Calculated properties

At the r²SCAN+rVV10 level, LiO2 (R-3m) shows a theoretical density of 2.43 g/cm3, a formation energy ΔEcp relative to the most competing phases of 33 meV/atom and a cohesive energy (E_coh) of 3.47 eV per atom. At the r2SCAN level, Cs₃AgFeO₄ (C2/c, #15) shows an atomic volume of 22 Å³/atom. According to r²SCAN+U+rVV10, MgInBr₃ (C2/m, #12) (NM calculation) has a theoretical density of 4.28 g/cm3. According to PBEsol, Ba₂CuF₆ (Cmce, #64) has a theoretical density of 5.61 g/cm3. According to r2SCAN, BaGdMnAsTe₂ (Cmcm, #63) has a theoretical density of 6.09 g/cm3 and a cohesive energy (E_coh) of 4.26 eV per atom. At the r2SCAN level, Li2PdF5 (C2/c) shows an atomic volume of 11 Å³/atom. At the r2SCAN level, ScZrN₂ (I4₁/amd, #141) shows an atomic volume of 12 Å³/atom. At the r²SCAN+rVV10 level, thorium(IV) silicate (I4₁/a, #88) shows an E_f of -3.6 eV per atom. In experiments on ThSiO4 (I41/amd), the formation enthalpy is -2118 kJ/mol, or -3.658 eV per atom (by oxide melt solution calorimetry). At the r²SCAN+rVV10 level, B₁₄Se₂S₃ (Cm, #8) shows a theoretical density of 2.94 g/cm3 and a cohesive energy (E_coh) of 5.66 eV per atom. According to r2SCAN, Ra₃FeRuO₇ (I4mm, #107) (remark: the magnetic order is undecided) has a largest site-resolved magnetic moment of 3.63 μB, a Js of 0.00 T, an absolute value of the spin polarization at EF of 0.0 % and an energy of the lowest non-ferromagnetic order relative to the ferromagnetic state of -20 meV per magnetic atom. At the r²SCAN+rVV10 level, ordered Cs₀.₅Rb₀.₅CrBr₃ (P2₁, #4) shows a theoretical density of 4.30 g/cm3, a formation energy ΔEcp relative to the most competing phases of 18 meV/atom and a cohesive energy (E_coh) of 3.23 eV per atom. According to r2SCAN, diboron trioxide (P2₁2₁2₁, #19) has a net magnetization of 0.0 Bohr magnetons per atom. According to HSE06, caustic soda (Ama2, #40) has a computed E_gap of 5.7 eV. At the r2SCAN level, NiCoSe₂ (P4̄m2, #115) shows an E_f of -0.2 eV per atom. According to r²SCAN+U, Rb4Co3F12 (C2/m) has an E_f of -2.6 eV per atom. According to r2SCAN, K₂NaFeO₂ (Ama2, #40) has an atomic volume of 20 Å³/atom.